Simulation summary

With PBEsol, we obtain for CrNbB3 (C2/m) (periodic 2/2 multilayer) a mean Cr–neighbor distance (7 nearest neighbors) of 2.285 Å and a mean Nb–neighbor distance (7 nearest neighbors) of 2.348 Å.
Calculations on BiCs2SbTe4 (Pm) (periodic 2/2 multilayer) with HSE06 yield a D_calc of 5.712 g/cc, a nearest-neighbor distance averaged over all atoms of 3.280 Å, an a-axis lattice constant of 10.38 Å, a cell length b of 4.556 Å, a c lattice constant of 13.81 Å and an angle between the a and c axes of the conventional cell of 99.97 deg.
Calculations on Al2SbAs (Cmmm) (3 + 3 superlattice) with r²SCAN yield a volume of 27.3 Å^3/atom.
Calculations on YNi2B2C (I4/mmm) with r²SCAN yield an enthalpy of formation of -0.59 eV per atom.
Calculations on YCoBi2 (P4/nmm) with MACE-MPA-0 (machine-learned potential) yield an incompressibility of 66 GPa.
With PBEsol+DMFT, we obtain for MnCrAsP (P21) (periodic 2/2 multilayer) a maximum dynamically screened moment of a d shell in the paramagnetic state of 1.377 Bohr magnetons, a largest instantaneous d-shell magnetic moment of 2.318 Bohr magnetons and a quasiparticle mass enhancement 1/Z of 2.188.
As measured, Mg2BaSb2 (P-3m1) has a volume of 31.92 Å³/atom (diffraction). With r²SCAN, we obtain for Mg2BaSb2 (I4/mmm) a volume of 31.0 Å^3/atom.
Experimentally, ScN (Fm-3m) has a formation enthalpy of -1.63 eV/atom (298 K). Calculations on B1 ScN with revTPSS yield an enthalpy of formation of -2.01 eV per atom.
With MEAM (force field), we obtain for L10 NiCo (periodic 1/1 multilayer) a volume of 11.0 Å^3/atom.
With r2SCAN+rVV10, we obtain for VRh3 (Pm-3m) (remark: doubtful: it includes the strain energy of another functional's geometry) an enthalpy of formation of -0.41 eV per atom.
Calculations on PdLaGe2Si (I4mm) with PBEsol yield a volume of 19.1 Å^3/atom.
Calculations on Rh2VMn (P4/mmm) (periodic 1/1 multilayer) with BLYP (remark: not the ground state) yield an electronic density of states near the Fermi level (within about 0.4 eV) of 1.156 states/eV per atom, a spin polarization near the Fermi level of 3.05 % and a maximum site-projected spin moment of 3.213 Bohr magnetons.